Calculated properties

With DFT-r2SCAN, we obtain for LuTa3O9 (P21/m) (-0.75% biaxial strain in the (100) plane) an energy relative to the unstrained cell of 1.622 meV/atom and a mean in-plane stress, positive in tension of -2.438 GPa. Calculations on Cd₇S₆Se (No. 160) with DFT (LDA) yield an electron effective mass of 0.08 m_e. With DFT-HSE06, we obtain for ordered Cd₀.₅Hg₀.₅Se (No. 156) (on the lattice of CdHgS2) a computed band gap of 0.82 eV. With PET-OMat-S+D3(BJ) (machine-learned potential), we obtain for WSSe (No. 164) (+1.5% shear strain between [1-100] and [11-20]) an energy relative to the unstrained cell of 1.070 meV/atom and a shear stress of 1.229 GPa. Calculations on FeGa₃ (No. 136) with DFT-r2SCAN yield a lattice constant a of 6.186 Å, a lattice constant c of 6.489 Å, a density of 7.089 g/cm³, a mean distance to the nearest neighbour of 2.352 Å, a shortest distance from Fe to its first shell of neighbours of 2.333 Å and a longest distance from Fe to its first shell of neighbours of 2.747 Å. Experimentally, it has a = 6.267, c = 6.56 Å (tetragonal, powder XRD). With PW91, we obtain for GaAlN2 (Cm) (-3.6% biaxial strain in the (100) plane) a hole mass (harmonic mean over directions) of 0.646 m_e. Calculations on MoZrN₂ (No. 123) with DFT-PBE yield a lowest optical phonon at the zone centre (negative if imaginary) of -120.0 cm⁻¹. With DFT-PBEsol, we obtain for NaNO₂ (No. 44) (+1.6% uniaxial strain along [001]) (remark: without LO-TO splitting) a highest zone-center phonon of 1341 cm-1. Experimentally, unstrained NaNO2 (ferroelectric, Imm2) has a highest zone-centre phonon of 1320 cm⁻¹ (298 K, nu1 internal mode, A1; only TO frequencies listed). With DFT-PBE, we obtain for Cs₂TiCl₆ (No. 225) (at 1.5 GPa) a computed band gap of 2.22 eV. Experiment gives Cs2TiCl6 (Fm-3m) an optical gap of 2.54 eV (film, optical absorption onset). With DFT-PBE, we obtain for Ir₃Ni₅Ge₂Si₆ (No. 6) (-2% biaxial strain in the (001) plane) a density of states within about 0.4 eV of the Fermi level of 0.303 states/eV per atom, an energy relative to the unstrained cell of 9.529 meV/atom and a mean in-plane stress, positive in tension of -5.737 GPa. With MACE-MPA-0 (machine-learned potential), we obtain for NbWV₂O₈ (No. 10) (+1.5% uniaxial strain along [100], other dimensions held) (remark: doubtful: it relaxed to a cell whose proportions differ from the given one's by over 8%) an energy relative to the unstrained cell of 1.678 meV/atom and a uniaxial stress, positive in tension of 3.057 GPa. Calculations on 4H-SiC (P63mc) with EDIP (force field) yield a lowest optical phonon at the zone centre (negative if imaginary) of 205.9 cm⁻¹. With CHGNet 0.3.0 (machine-learned potential), we obtain for CuAl₂O₄ spinel a longitudinal speed of sound in a polycrystal of 7.605 km/s, a transverse speed of sound in a polycrystal of 3.454 km/s and an elastic Debye temperature of 544.0 K. Calculations on Pb₇S₄Se₃ (No. 166) (R-3m order with 14% unlike pairs) with SCAN (remark: doubtful: it includes the strain energy of another functional's geometry) yield an energy relative to the R-3m order with 29% unlike pairs of -0.210 meV/atom. With Stillinger-Weber (force field), we obtain for ordered Hg₀.₅Cd₀.₅S₀.₅Te₀.₅ (No. 156) (-0.75% uniaxial strain along [11-20]) an energy relative to the unstrained cell of 0.260 meV/atom and a uniaxial stress, positive in tension of -0.376 GPa. Calculations on Rb₂PdC₂ (No. 164) with HSE06@PBE yield a computed band gap of 2.50 eV. Experiment gives it an optical gap of 2.77 eV (at the absorption edge's inflection point, at an unstated temperature, by diffuse reflectance, on a powder).